Computed values

| Compound | Symmetry | Case | Functional | Remark | Result | experiment |
|---|---|---|---|---|---|---|
| Mg2SnPbS2Se2 | Cm | +1% uniaxial strain along [001] | r²SCAN | - | mean atomic volume 23.3 Å³ per atom | - |
| BeSe | P4/nmm | +1% uniaxial strain along [100] | r2SCAN+D3(BJ) | without LO-TO splitting | maximum zone-center phonon frequency (no LO-TO splitting) 614 1/cm | BeSe (F-43m): highest zone-centre phonon 501 cm⁻¹ (film, Raman scattering) |
| GaAl4N5 | Immm | -1.5% uniaxial strain along [010] | GGA-PBEsol | - | lowest zone-center optical phonon frequency (negative if imaginary) 160.2 1/cm; directionally averaged lattice thermal conductivity κL at 300 K 29.33 W m-1 K-1; Tr(κL)/3 at 300 K with zero isotopic mass variance 29.51 W m-1 K-1 | - |
| BaAgZnGa2 | I-4m2 | - | HSE | - | mean atomic volume 23.2 Å³ per atom | - |
| chalcopyrite ZnSiAs2 | - | under an applied pressure of 1.5 GPa | GW (G0W0 from r2SCAN) | - | calculated energy band gap 1.64 eV | ZnSiAs2 (chalcopyrite, I-42d) at ambient pressure: band gap 1.7 eV (300 K, direct) |
| In2SbSe | P4/mmm | - | HSE | doubtful | average vF 10.06 10⁵ m/s | - |
| Ag2InGaSeTe3 | P1 | - | r²SCAN | - | mean atomic volume 30.8 Å³ per atom | - |
| CaPd2Pt2Ag | Imm2 | - | HSE | - | electronic DOS in a window of about ±0.2 eV centered on the Fermi energy 0.417 states/eV per atom | - |
| TaTiSi | Fmmm | - | r2SCAN+SOC | - | mean atomic volume 15.7 Å³ per atom | - |
| Cd2BeSeTe2 | P3m1 | - | PET-OMAD-S (machine-learned potential) | - | c11 61.89 GPa; c12 36.15 GPa; c13 34.86 GPa; c33 93.88 GPa; c44 -15.05 GPa | - |
| TaCr2Mn | F-43m | (111) in-plane biaxial strain of +1.2% | r²SCAN | - | calculated energy band gap 0.00 eV | - |
| TiIn4N5 | I-4m2 | - | PET-MAD-S 1.6 (machine-learned potential) | - | mean atomic volume 14.9 Å³ per atom | - |
| SrBi2O4 | C2/m | -1% uniaxial strain along [001] | PET-MAD-S 1.6+D3(BJ) (machine-learned potential) | - | energy difference ΔE with respect to the unstrained lattice 0.141 meV atom⁻¹; σ_uniaxial (tensile > 0) -0.241 GPa | - |
| BaZn2AgGe | I4mm | - | r²SCAN | - | crystal density 6.689 g/cm³; ⟨dNN⟩ 2.784 Å; unit-cell parameter a 4.437 Å; length of lattice vector c 11.31 Å; average Zn-site bond length (4 nearest neighbors) 2.639 Å | - |
| SnCoGe | F-43m | - | r²SCAN | - | enthalpy of formation 0.06 eV atom⁻¹ | - |
| Ag7Pt | Fm-3m | - | BEEF-vdW | - | mean atomic volume 18.1 Å³ per atom | - |